| formula | symmetry | system | observed | theory | remark | result |
|---|---|---|---|---|---|---|
| FeCr₂S₄ | Fd3̄m | +1.2% strain applied along the [110] axis | unstrained FeCr2S4 (Fd-3m): ordered moment 4.2 μB (powder, for Fe, neutron diffraction) | PBEsol | - | density of states within about 0.4 eV of the Fermi level 0.519 states/eV per atom; spin polarisation near the Fermi level 78.57 %; largest spin moment on one atom 2.682 μB; energy relative to the unstrained cell 0.752 meV/atom; uniaxial stress, positive in tension 1.219 GPa |
| CrMn5GaGe | Amm2 | +5.4% shear strain between [001] and [010] | - | PBEsol | doubtful | density of states within about 0.2 eV of the Fermi level 1.022 states/eV per atom; spin polarisation near the Fermi level 24.24 %; largest spin moment on one atom 1.595 μB; energy relative to the unstrained cell 7.590 meV/atom; shear stress 3.894 GPa |
| BaHgOSe | Pm | - | - | PBE+D3(BJ) | doubtful: it includes the strain energy of another functional's geometry | energy of formation -1.31 eV per atom |
| L12 PdCu3 | Pm-3m | -1% biaxial strain in the (001) plane | - | PBEsol | - | density 10.16 g/cm³; mean distance to the nearest neighbour 2.559 Å; shortest distance from Pd to its first shell of neighbours 2.559 Å; longest distance from Pd to its first shell of neighbours 2.590 Å; strain normal to the (001) plane 1.347 % |
| CdZn₅S₅Se | P3m1 | - | - | PET-OMat-S (machine-learned potential) | - | energy of formation -0.75 eV per atom |
| CdSn₄S₂Te₃ | I4mm | - | - | HSEsol | - | calculated band gap 0.00 eV |
| InGaAs2 | P-4m2 | on the lattice of InGaSb2 | - | PET-OMat-S (machine-learned potential) | - | bulk modulus 15 GPa |
| WAl | P6̄m2 | - | - | EAM (force field) | doubtful: it relaxed to a cell whose proportions differ from the given one's by over 8% | volume 17.4 Å³ per atom |
| ordered In₀.₅Ga₀.₅S | - | 2D sheet | - | PBEsol | doubtful | electron affinity 4.23 eV |
| NaLiClBr | R3m | at 1 GPa | - | PBE | - | change in volume -3.661 % |
| cubic NbC | - | - | - | r2SCAN+rVV10 | - | density of states within about 0.2 eV of the Fermi level 0.351 states/eV per atom; mean Fermi velocity 8.494 10⁵ m/s |
| ZnS | P6₃mc | +1.6% equibiaxial strain in (112̄0), other strain components zero | - | PET-OMAD-S (machine-learned potential) | - | energy relative to the unstrained cell 5.208 meV/atom; mean in-plane stress, positive in tension 2.639 GPa |
| ordered AsSbSe₀.₅Te₂.₅ | Cm | - | - | PBEsol | - | volume 28.5 Å³ per atom |
| In8Se5S3 | P3m1 | - | - | PBE+D3 | - | calculated band gap 0.59 eV |
| LiScSe₂ | Imma | - | - | WC | - | hole mass (harmonic mean over directions) 0.368 m_e |
| ordered Ge₀.₂₅Si₀.₇₅C | P3m1 | ε_biax = +0.75% in the (0001) plane | - | GFN1-xTB (tight binding) | - | volume 11.7 Å³ per atom |
| ordered Mg₀.₂₅Zn₀.₇₅O | Cm | - | - | PBE | - | volume 12.3 Å³ per atom |
| InGa₃Al₂As₆ | P3m1 | ε_biax = +1% in the (112̄0) plane | - | r2SCAN+rVV10 | - | hole mass (harmonic mean over directions) 0.199 m_e |
| TaCu | R3̄m | - | - | PBEsol | - | volume 15.1 Å³ per atom |
| Sb | Fm-3m | - | volume 24.49 Å³/atom (diffraction) | PET-OMat-S (machine-learned potential) | - | volume 27.4 Å³ per atom |
| In₅NP₃As | Cm | - | - | GFN1-xTB (tight binding) | - | shear modulus (Hill average) 22.85 GPa; Young's modulus (Hill average) 61.04 GPa |
| GeTiO₄ | Cmmm | - | - | MACE-MPA-0 (machine-learned potential) | - | volume 10.2 Å³ per atom |
| willemite-II Si₃N₄ | - | ε_biax = -1% in the (111) plane | unstrained Si3N4 (amorphous): band gap 5.0 eV (stoichiometric) | HSE06@PBE | - | calculated band gap 5.52 eV |
| KZnLuH₆ | P3m1 | - | - | r2SCAN | doubtful: it relaxed to a cell whose proportions differ from the given one's by over 8% | energy of formation -0.19 eV per atom |
| CsTlAs2F12 | P-1 | -3.6% biaxial strain in the (001) plane, other dimensions held | - | HSE06@PBE | - | calculated band gap 5.86 eV |
| Fe5Co6Pt2Ni | P4mm | - | - | PBE | doubtful: it includes the strain energy of another functional's geometry | energy of formation -0.05 eV per atom |
| LaGaSe₃ | R3̄c | - | - | PET-OMAD-S (machine-learned potential) | - | volume 24.1 Å³ per atom |
| rhombohedral Bi | R-3m | -1.5% biaxial strain in the (0001) plane | - | PET-OMat-S (machine-learned potential) | - | lowest optical phonon at the zone centre (negative if imaginary) 80.80 cm⁻¹ |
| O3-NaCrO₂ | R3̄m | -1% strain applied along the [11̄00] axis | - | PBEsol | not the ground state | largest spin moment on one atom 2.824 μB; energy relative to the unstrained cell 0.931 meV/atom; uniaxial stress, positive in tension -2.694 GPa |
| ordered W₀.₅Mo₀.₅O₃ | Pmm2 | +1.5% strain applied along the [001] axis | - | PBEsol | - | longest distance from W to its first shell of neighbours 1.898 Å; mean transverse strain -0.225 % |
| Ti₃MoN₂ | Imm2 | -0.75% strain applied along the [010] axis | - | PET-OMAD-S (machine-learned potential) | - | volume 12.0 Å³ per atom |
| LaMn3Si2 | P6/mmm | - | - | SevenNet-l3i5 (machine-learned potential) | - | volume 16.2 Å³ per atom |